Calculated properties

Crystal, Space group, System, Functional, Remark, Result, lab value
MgZnSe2, P3m1, -, DFT (PBE), -, calculated largest gap near E_F 1.540 eV; calculated E_gap (HOMO-LUMO) 1.540 eV, -
InAlN2, P3m1, -, HSE06+D3(BJ), -, calculated largest gap near E_F 1.303 eV; calculated E_gap (HOMO-LUMO) 1.303 eV, "Al0.5In0.5N (alloy, wurtzite, P63mc): optical gap = 2.56 eV (film, sputtered on sapphire, degenerate n-type 10^20-10^21 cm-3, Burstein-Moss shifted)"
WMoS3Se, P3m1, "v_S^0 (site 2 of 3), 24-atom cell", GFN1-xTB (tight binding), -, calculated largest gap near E_F 0.569 eV; calculated E_gap (HOMO-LUMO) 0.569 eV, -
MgZn2O3, P3m1, "Ni_Zn (site 1 of 4), 1 in 12", DFT (PBEsol), "doubtful: the moment doesn't fit the electron count, so bands are partly filled on this k-mesh", calculated largest gap near E_F 0.743 eV; calculated E_gap (HOMO-LUMO) 0.000 eV, "MgZn2O3 (alloy, P63mc): band gap = 3.99 eV (film, optical transmission)"
Cd2MnS3, P3m1, -, HSE06 hybrid DFT, not the ground state, calculated largest gap near E_F 1.818 eV; calculated E_gap (HOMO-LUMO) 1.818 eV; maximum spin magnetic moment on a single atom 4.513 Bohr magnetons, -
2H delafossite GaCuO2, -, "v_O^0, 32-atom cell", PBE+D4, -, calculated largest gap near E_F 1.086 eV; calculated E_gap (HOMO-LUMO) 1.086 eV, undoped GaCuO2 (delafossite): optical gap = 3.6 eV (direct absorption edge)
3R-MoSSe, R3m, "Cl_Se, 14.3% Cl", GFN1-xTB (tight binding), doubtful: it relaxed to a cell whose proportions differ from the given one's by over 8%, calculated largest gap near E_F 0.853 eV; calculated E_gap (HOMO-LUMO) 0.000 eV, "MoSSe (P3m1): band gap = 1.96 eV (film, 1 layer, 13 K, scanning tunnelling spectroscopy)"
Ta3VO10, Pm, -, HSE06 hybrid DFT, -, calculated largest gap near E_F 2.857 eV; calculated E_gap (HOMO-LUMO) 2.857 eV, -
ZrSiC2, P3m1, -, RPBE, -, calculated largest gap near E_F 0.461 eV; calculated E_gap (HOMO-LUMO) 0.461 eV, -
SnSi7C8, R3m, "Ga_Si (site 5 of 7), 4.76% Ga", DFT-LDA, -, calculated largest gap near E_F 0.463 eV; calculated E_gap (HOMO-LUMO) 0.000 eV, -
aluminum antimonide, -, "Al_Sb^0, 32-atom cell", vdW-DF, -, calculated largest gap near E_F 1.109 eV; calculated E_gap (HOMO-LUMO) 0.000 eV, undoped AlSb (F-43m): band gap = 1.58 eV (indirect)
scandium aluminate, R32, "Ga_Al, 1 in 8", PBE0, -, calculated largest gap near E_F 6.945 eV; calculated E_gap (HOMO-LUMO) 6.945 eV, -
ilmenite-type magnesium metagermanate, R-3, "Zn_Mg, 1 in 8", HSE06@PBE, -, calculated largest gap near E_F 5.133 eV; calculated E_gap (HOMO-LUMO) 5.133 eV, "undoped MgGeO3 (Pbca): optical gap = 5.68 eV (polycrystal, 295 K, diffuse reflectance)"
HfZr3O8, I-42m, "neutral O vacancy (next to 1 Hf and 1 Zr), 24-atom cell", DFT (PBEsol), -, calculated largest gap near E_F 2.594 eV; calculated E_gap (HOMO-LUMO) 0.980 eV, -
K2Sb4S7, C2/c, -, TPSS, -, calculated largest gap near E_F 1.631 eV; calculated E_gap (HOMO-LUMO) 1.631 eV, -
SnSi4Ge5, Cm, -, HSE06@PBE, -, calculated largest gap near E_F 0.857 eV; calculated E_gap (HOMO-LUMO) 0.857 eV, -
InGa2Al3N6, P3m1, -, HSE06@PBE, -, calculated largest gap near E_F 2.181 eV; calculated E_gap (HOMO-LUMO) 2.181 eV, -
SnHfO4, Cmmm, "Si_Hf, 1 in 4", HSE06@PBE, -, calculated largest gap near E_F 4.242 eV; calculated E_gap (HOMO-LUMO) 4.242 eV, -
WMoS4, P-6m2, -, DFT-LDA, -, calculated largest gap near E_F 0.659 eV; calculated E_gap (HOMO-LUMO) 0.659 eV, "WMoS4 (alloy, P63/mmc): band gap = 1.4 eV (photoluminescence at ambient conditions)"
scandium tantalate, I-4m2, "Cl_O (next to 1 Sc and 2 Ta), 1 in 20", DFT (PBEsol), -, calculated largest gap near E_F 2.887 eV; calculated E_gap (HOMO-LUMO) 0.000 eV, -
SnGeSi2O8, Cmm2, "v_Si^0 (site 2 of 2), 24-atom cell", r2SCAN meta-GGA, -, calculated largest gap near E_F 3.045 eV; calculated E_gap (HOMO-LUMO) 0.000 eV, -
CdHgSSe, R3m, "neutral S-on-Se antisite, 28-atom cell", r2SCAN meta-GGA, -, calculated largest gap near E_F 0.218 eV; calculated E_gap (HOMO-LUMO) 0.218 eV, -
wurtzite AlAs, P63mc, "neutral Al-on-As antisite, 36-atom cell", DFT (PBE), -, calculated largest gap near E_F 0.913 eV; calculated E_gap (HOMO-LUMO) 0.000 eV, "undoped AlAs (cubic, F-43m): band gap = 2.16 eV (indirect)"
Ga3Al3P5As, P1, "Zn_Al (next to 2 As and 2 P), 1 in 6", DFT (PBEsol), -, calculated largest gap near E_F 1.067 eV; calculated E_gap (HOMO-LUMO) 0.000 eV, -